Simulation summary

With MACE-MPA-0 (machine-learned potential), we obtain for GeBi$_2$S$_2$Te$_2$ (space group Cm) (remark: without LO-TO splitting) a top zone-centre optical mode of 267 cm^-1.
Calculations on zinc-blende CdSe (space group F-43m) (+2% biaxial strain in the (001) plane) with MACE-MPA-0 (machine-learned potential) (remark: without LO-TO splitting) yield a top zone-centre optical mode of 145 cm^-1. Experiment gives unstrained CdSe (zincblende, F-43m) a zone-centre TO phonon of 169 cm⁻¹ (300 K).
With SevenNet-0 (machine-learned potential), we obtain for α-titanium (-0.8% isotropic strain within the (0001) plane) (remark: without LO-TO splitting) a top zone-centre optical mode of 87 cm^-1.
Calculations on LaCaAlTiO$_6$ (space group F$\bar{4}$3m) with DFT-PBEsol (remark: without LO-TO splitting) yield a top zone-centre optical mode of 841 cm^-1.
With DFT-PBE, we obtain for InBAsP (space group Pmm2) (remark: without LO-TO splitting) a top zone-centre optical mode of 595 cm^-1.
Calculations on ordered Si$_{0.5}$Ge$_{0.5}$ (space group P$\bar{3}$m1) (+0.8% isotropic strain within the (11$\bar{2}$0) plane) with PET-OMat-S (machine-learned potential) (remark: without LO-TO splitting) yield a top zone-centre optical mode of 467 cm^-1. Experiment gives Si0.5Ge0.5 (diamond-type random alloy, Fd-3m) a highest zone-centre phonon of 490 cm⁻¹ (film, 300 K, Raman scattering).
Calculations on ordered Ge$_{0.25}$Si$_{0.75}$ (space group P3m1) (under uniaxial strain of +1.6% in the [0001] direction) with DFT-PBEsol (remark: without LO-TO splitting) yield a top zone-centre optical mode of 485 cm^-1. In experiments on Ge0.25Si0.75 (diamond-type random alloy, Fd-3m), the highest zone-centre phonon is 502 cm⁻¹ (film, 300 K, Raman scattering).
With PET-OMAD-S+D3(BJ) (machine-learned potential), we obtain for HgZnS2 (space group P3m1) (remark: without LO-TO splitting) a top zone-centre optical mode of 340 cm^-1.